rhombohedral Hg3Cd2S5 (R-3m); HSE06 (remark: doubtful); density of states within about 0.2 eV of the Fermi level: 0.224 states/eV per atom
orthorhombic LuZrNO2 (Imma); r²SCAN; onset of strong absorption (10 per μm): 2.993 eV; reflectance at 589 nm: 21.38 %; refractive index at 589 nm: 2.718; extinction coefficient at 589 nm: 0.070; refractive index at 193 nm: 2.321; extinction coefficient at 193 nm: 1.091
orthorhombic Cd2AlNS2 (Cmc21), with the lattice vectors of Zn2AlNS2; TPSSh; theoretical band gap: 2.82 eV
tetragonal TiCu2Ga5 (I4/mmm); LDA; density of states within about 0.2 eV of the Fermi level: 0.309 states/eV per atom
LiMgFeO3 (Imm2), -0.75% uniaxial strain along [001]; PET-OMat-S (machine-learned potential); energy relative to the unstrained cell: 0.360 meV/atom; uniaxial stress, positive in tension: -1.616 GPa
tetragonal CoNi2Cu2Al5 (P4mm); HSE06; volume: 12.3 Å³ per atom
sudburyite (palladium antimonide) (P63/mmc); r²SCAN; density of states within about 0.2 eV of the Fermi level: 0.439 states/eV per atom; mean Fermi velocity: 8.058 10⁵ m/s
monoclinic Fe3Pd3Pt2Ni2 (Pm); optB88-vdW; density of states within about 0.2 eV of the Fermi level: 0.968 states/eV per atom; spin polarisation near the Fermi level: -55.70 %; largest spin moment on one atom: 2.914 μB
cubic InTlH6 (Fm-3m); GGA-PBEsol; density of states within about 0.2 eV of the Fermi level: 0.150 states/eV per atom; shear modulus (Hill average): 21.36 GPa; Young's modulus (Hill average): 55.29 GPa; Poisson's ratio (Hill average): 0.294; longitudinal speed of sound in a polycrystal: 3.959 km/s; transverse speed of sound in a polycrystal: 2.138 km/s
anti-Ruddlesden–Popper Ca4As2O (I4/mmm), +1.5% biaxial strain in the (100) plane; HSE06; volume: 23.3 Å³ per atom
cubic Cu3Sb (tricopper antimonide) (Pm-3m); revTPSS; density of states within about 0.2 eV of the Fermi level: 0.276 states/eV per atom; mean Fermi velocity: 9.979 10⁵ m/s
triclinic C16H4Cl4N4 (P-1), +1% (001) biaxial strain; r2SCAN+rVV10 (remark: doubtful); hole mass (harmonic mean over directions): 1.362 m_e
tetragonal Cd4ZnSe5 (I-4), -2.4% (001) biaxial strain; HSE06; theoretical smallest direct gap: 1.590 eV; hole mass (harmonic mean over directions): 0.268 m_e; energy relative to the unstrained cell: 5.812 meV/atom; mean in-plane stress, positive in tension: -1.320 GPa
rhombohedral Ni3PtCu (R3m), under 2.5 GPa pressure; GGA-PBEsol; net moment: 0.41 μB per atom
monoclinic Ba3Sr3Ir3Al2Ga (Cm), -0.8% strain applied along the [010] axis; GGA-PBEsol; volume: 33.5 Å³ per atom
orthorhombic NiCuAl2 (Cmme), with the lattice vectors of IrCuAl2; HSE06; theoretical band gap: 0.00 eV
Pb3SnSe4 (C2/m); vdW-DF-cx; volume: 29.0 Å³ per atom
rhombohedral SnZnHf2O6 (R3); TM; hole mass (harmonic mean over directions): 1.150 m_e
YCuSe2 (C2/m); HSE12s; theoretical band gap: 2.23 eV
orthorhombic GeClF3 (Cmc21), under 3 GPa pressure; r2SCAN+D3(BJ); mean electron mass: 0.60 electron masses
tetragonal CsBe4As3 (P4/mmm); r²SCAN; density: 4.324 g/cm³; mean distance to the nearest neighbour: 2.456 Å; lattice constant a: 3.810 Å; lattice constant c: 10.41 Å; mean distance from the As site to its first shell of neighbours: 2.331 Å
In3Al3P2As4 (P3m1); SevenNet-l3i5 (machine-learned potential); volume: 25.5 Å³ per atom
CdI2-type nickel dioxide, under +3.38% shear between [11-20] and [1-100]; r2SCAN+D3(BJ); energy relative to the unstrained cell: 5.138 meV/atom; shear stress: 5.006 GPa
orthorhombic Hg3Zn2S2Te3 (Imm2); PET-MAD-S 1.6 (machine-learned potential); volume: 28.5 Å³ per atom
tetragonal V7Rh (I4/mmm); r2SCAN+rVV10; density of states within about 0.2 eV of the Fermi level: 0.863 states/eV per atom
ScIrFeB2 (I-4m2); GGA-PBEsol; net moment: 0.22 μB per atom
rhombohedral TiSnTaS6 (R3); r²SCAN (remark: doubtful: it includes the strain energy of another functional's geometry); energy of formation: -1.04 eV per atom
trigonal Mg3Pd4Ga2 (P-3m1), +1.2% (0001) biaxial strain; SOGGA; volume: 15.3 Å³ per atom
orthorhombic RbPaF6 (Cmme), under 2.5 GPa pressure; PET-MAD-S 1.6+D3(BJ) (machine-learned potential); volume: 16.5 Å³ per atom [experimental value: RbPaF6 (Cmme) at ambient pressure: volume = 17.73 Å³/atom (diffraction)]
orthorhombic TaIr2 (Cmmm), -3% strain applied along the [100] axis; r²SCAN; density of states within about 0.2 eV of the Fermi level: 0.449 states/eV per atom; energy relative to the unstrained cell: 14.89 meV/atom; uniaxial stress, positive in tension: -9.926 GPa
orthorhombic CsCoS2 (Immm), -1.5% (100) biaxial strain; r²SCAN; lattice constant a: 5.411 Å; lattice constant b: 7.072 Å; lattice constant c: 11.95 Å; density: 3.717 g/cm³; mean distance to the nearest neighbour: 2.528 Å; shortest distance from Co to its first shell of neighbours: 2.207 Å
tetragonal NpSbTe (P4/nmm); GGA-PBEsol; bulk modulus: 70 GPa